Simulation summary

beta-NaS by PBE+D3(BJ) -> energy of formation -0.98 eV/atom; vs measured: formation enthalpy = -398 kJ/mol for Na2S2 (powder, 298.15 K, experimental value quoted from the National Bureau of Standards tables)
GaInN2 (#156), (0001) plane strained biaxially by -1% by GFN1-xTB (tight binding) (remark: without LO-TO splitting) -> top optical phonon 471 cm-1